First-principles data

formula	symmetry	system	method	remark	result	observed
Cu2Sb-type manganese aluminum germanide	-	-	HSE06	doubtful	cell volume per atom 17 A^3/atom	volume = 15.15 Å³/atom (diffraction)
TiNi$_{5}$	Cmmm, No. 65	-	PBEsol	-	lowest q = 0 optical phonon frequency ν$_{opt}$ (minus sign if imaginary) 186.8 1/cm	-
MgCu2-type BaPt$_{2}$	-	-	r2SCAN+rVV10	-	calculated band gap 0.0 eV	-
InCu$_{2}$Sn$_{4}$	R-3m, No. 166	+2% (11-20) biaxial strain	HSE12	-	calculated band gap 0.0 eV	-
Co$_{2}$GaGe	Fm-3m, No. 225	+4.5% (001) biaxial strain	r2SCAN	-	cell volume per atom 12 A^3/atom	-
Mg$_{2}$SnGeO$_{6}$	C2/m, No. 12	-	r2SCAN+D3(BJ)-ATM	doubtful	orientationally averaged effective hole mass (harmonic average) 1.968 m0	-
Mo2RuNi	P4/mmm	-	MACE-MPA-0 (machine-learned potential)	without LO-TO splitting	highest-frequency Γ mode without LO–TO splitting 185 1/cm	-
KNa$_{2}$Au$_{3}$P$_{2}$	R-3m, No. 166	-	HLE17	doubtful	orientationally averaged effective hole mass (harmonic average) 0.606 m0	-